DFT results

SrMnGe (P4/nmm), -1% uniaxial strain along [001]; GGA-PBEsol; average volume per atom: 23.6 A^3/atom; vs lab value: unstrained SrMnGe (P4/nmm): volume = 24.26 Å³/atom (diffraction)
BaPtZnIn (R3m), uniaxial ε_[0001] = +1.5%, ε_⊥ = 0; LDA; D(E) averaged from about 0.2 eV below to about 0.2 eV above E_F: 0.492 states/eV per atom; Fermi-surface average of v_F: 4.816 10⁵ m/s; E_strained − E_unstrained: 0.956 meV atom⁻¹; σ (uniaxial, tension positive): 1.028 GPa
LaGa3Al4 (P4/mmm); LDA; formation enthalpy: -0.26 eV per atom
Cd3Ag (Cmmm); HSE12s; calculated bandgap: 0.00 eV
LaTlO3 (P6_3/mmc); AM05; frequency of the lowest Γ-point optical mode (negative values denote imaginary frequencies): -69.56 cm-1
MnGaAl2 (I4/mmm); r²SCAN; lattice parameter a: 3.794 Å; c-axis length: 7.968 Å; density ρ: 5.173 g/cm3; mean nearest-neighbour distance: 2.683 Å
MgCdZn2S4 (Cm); r²SCAN; frequency of the lowest Γ-point optical mode (negative values denote imaginary frequencies): 56.82 cm-1; mean electronic dielectric constant ε_∞: 4.986; polarization-averaged long-wavelength refractive index: 2.233
TiAs (titanium arsenide) (P6_3/mmc), +4.5% uniaxial strain parallel to [11-20]; LAK; D(E) averaged from about 0.2 eV below to about 0.2 eV above E_F: 0.491 states/eV per atom; E_strained − E_unstrained: 16.57 meV atom⁻¹; σ (uniaxial, tension positive): 6.045 GPa
MgCd2Sn (P4/mmm), constrained to the MgAg2Sn lattice; GGA-PBEsol; room-temperature resistivity: 4.7 uOhm cm
Ti2Rh2Co3Ni (Fmmm); PET-MAD-S 1.6 (machine-learned potential) (remark: without LO-TO splitting); maximum zone-center phonon frequency (no LO-TO splitting): 295 cm-1
CsZnTlCl4 (I4mm); GGA-PBEsol; elastic stiffness c44: 0.21 GPa
CsAsTe2 (R3m); AK13; average electron effective mass: 0.23 m_e
Mo3TiC2Ge2 (P3m1), on the lattice of Nb3TiC2Ge2; r2SCAN+SOC (remark: doubtful); D(E) averaged from about 0.2 eV below to about 0.2 eV above E_F: 0.435 states/eV per atom
SrPtZn2 (R-3m); r²SCAN; average volume per atom: 22.0 A^3/atom
HfNb2Mo (P4/mmm), +1.5% shear, axes [001] and [100]; LAK; D(E) averaged from about 0.2 eV below to about 0.2 eV above E_F: 1.135 states/eV per atom; Fermi-surface average of v_F: 4.298 10⁵ m/s
RbVCl3 (P6_3/mmc); HSE (remark: not the ground state); average volume per atom: 27.5 A^3/atom; vs lab value: volume = 25.77 Å³/atom (diffraction)
GaNbO4 (F-43m); MACE-MPA-0 (machine-learned potential) (remark: without LO-TO splitting); maximum zone-center phonon frequency (no LO-TO splitting): 918 cm-1
MgHfO3 (R-3), on the lattice of CdHfO3; r²SCAN; mean nearest-neighbour distance: 2.106 Å; Mg-site bond length averaged over the 6 nearest neighbours: 2.283 Å
BeO (P42/mnm), +0.5% uniaxial strain along [001]; r²SCAN; average volume per atom: 7.2 A^3/atom; vs lab value: unstrained BeO (P42/mnm): volume = 6.97 Å³/atom (diffraction)
NbW4Mo (C2/m); PET-OMAD-S (machine-learned potential) (remark: without LO-TO splitting); maximum zone-center phonon frequency (no LO-TO splitting): 261 cm-1
In2O3 (Pbcn), -0.75% uniaxial strain along [010]; CHGNet 0.3.0 (machine-learned potential); E_strained − E_unstrained: 0.321 meV atom⁻¹; σ (uniaxial, tension positive): -1.037 GPa
Ta2Fe3Ni (R-3m); GGA-PBEsol; v_t (polycrystal): 3.161 km/s; elastic Debye temperature θ_D: 452.0 K
AgCuS (P63/mmc); vdW-DF-cx (remark: doubtful: it relaxed to a cell whose proportions differ from the given one's by over 8%); formation enthalpy: -0.15 eV per atom
Ge5SSeTe3 (Cm); GGA-PBEsol; frequency of the lowest Γ-point optical mode (negative values denote imaginary frequencies): 43.20 cm-1